| crystal | symmetry | case | functional | remark | result | measured |
|---|---|---|---|---|---|---|
| trigonal Sr<sub>3</sub>Ag<sub>2</sub>Sn<sub>2</sub>P<sub>4</sub> | P-3m1, No. 164 | keeping the Sr<sub>3</sub>Ag<sub>2</sub>Zn<sub>2</sub>P<sub>4</sub> lattice | HSE06 | - | calculated band gap 0.0 eV | - |
| tetragonal Mg<sub>2</sub>AlNbO<sub>6</sub> | I4/m, No. 87 | - | r²SCAN | doubtful | hole mass (harmonic mean over directions) 1.021 m_e | - |
| tetragonal Ga<sub>5</sub>As<sub>4</sub>Sb | I-4, No. 82 | - | r²SCAN | - | electron effective mass 0.04 electron masses | - |
| cubic LiTiRhSi | F-43m, No. 216 | - | WC | - | electron effective mass 0.73 electron masses | - |
| triclinic Cu<sub>2</sub>HgBr<sub>2</sub>I<sub>2</sub> | P1, No. 1 | - | evGW@r²SCAN | - | calculated smallest direct gap 1.764 eV | - |
| Li2TlAs | Fm-3m | - | MACE-MPA-0 (machine-learned potential) | - | longitudinal speed of sound in a polycrystal 3.055 km/s; transverse speed of sound in a polycrystal 1.478 km/s; elastic Debye temperature 184.6 K | - |
| triclinic Al<sub>2</sub>SeSBr<sub>2</sub> | P-1, No. 2 | - | r²SCAN+D3(BJ) | without LO-TO splitting | highest zone-center phonon 499 cm⁻¹ | - |
| rhombohedral Ba<sub>2</sub>NF | R-3m, No. 166 | external pressure of 2 GPa | r²SCAN | - | change in volume -3.460 % | - |
| tetragonal Ca<sub>4</sub>Cd<sub>4</sub>SiGe<sub>3</sub> | I4mm, No. 107 | - | HSE06 | - | energy of mixing from CaCdGe and CaCdSi in the P4/nmm structure 0.250 meV/atom | - |
| tetragonal AlCoB | P4/nmm, No. 129 | - | PBEsol | - | elastic constant C33 369.0 GPa; elastic constant C44 128.4 GPa; Drude plasma energy (mean over directions) 5.239 eV; Drude plasma energy (in the basal plane) 5.378 eV; Drude plasma energy (along c) 4.950 eV; resistivity times mean free path, ρλ (mean over directions) 10.34 10⁻¹⁶ Ω m² | - |
| cubic Mg<sub>6</sub>In<sub>2</sub>N | Fm-3m, No. 225 | - | PET-OMAD-S (machine-learned potential) | - | lowest optical phonon at the zone centre (negative if imaginary) 85.61 cm⁻¹ | - |
| Al2Te5 | I4/m | - | r²SCAN | - | volume 33 Å³ per atom | - |
| trigonal PdAuNiSn<sub>2</sub> | P3m1, No. 156 | - | r²SCAN+rVV10 | - | volume 18 Å³ per atom | - |
| hexagonal Mg<sub>3</sub>CuAl<sub>3</sub>Ge<sub>2</sub> | P-62m, No. 189 | - | WC | - | density of states within about 0.2 eV of the Fermi level 0.302 states/eV per atom | - |
| rutile hafnium(IV) oxide | P4<sub>2</sub>/mnm, No. 136 | - | r²SCAN | - | volume 12 Å³ per atom | HfO2 (P21/c): volume = 11.53 Å³/atom (diffraction) |
| ZrMo2O8 | C2/c | -1.6% uniaxial strain along [010] | r²SCAN | - | volume 13 Å³ per atom | unstrained ZrMo2O8 (C2/c): volume = 13.00 Å³/atom (diffraction) |